| formula | symmetry | system | functional | theoretical minimum direct band gap [eV] | lab value |
|---|---|---|---|---|---|
| Heusler Ru2TiSn | Fm-3m | - | HSE06+D3 | 0.73 | - |
| CsGeB3O7 | Pna2_1 | r²SCAN-relaxed geometry | an optimally tuned hybrid with spin-orbit coupling | 8.69 | band gap 5.76 eV |
| skutterudite RhSb3 | - | - | HSE06, corrected for spin-orbit coupling | 0.16 | - |
| SrMgF4 | P2_1 | - | optB86b-vdW | 6.83 | - |
| KSbSe2 | P-1 | - | r2SCAN0 | 2.99 | - |
| CsYHgSe3 | Cmcm | on the r2SCAN+rVV10 structure | TASK | 2.48 | optical gap 2.54 eV (orthorhombic, single crystal, (001) face) |
| γ-InSe | R3m | - | HSE06 | 1.53 | smallest direct gap 1.35 eV (rhombohedral) |
| CdI2-type GeI2 | P-3m1 | on the r2SCAN+rVV10 structure | HSE06 | 2.62 | band gap 2.59 eV (optical measurement) |
| SrAl2O4 | P21 | on the r2SCAN structure | QSGW with the vertex | 8.74 | optical gap 6.5 eV (onset of fundamental absorption in VUV spectra) |
| Ba3InS4Cl | I4/mcm | - | revPBE+D3 | 3.00 | - |
| beta-SrCN2 | R-3m | - | r2SCAN | 4.50 | - |
| tetragonal BaO2 | I4/mmm | - | HSE06+D3 | 3.72 | - |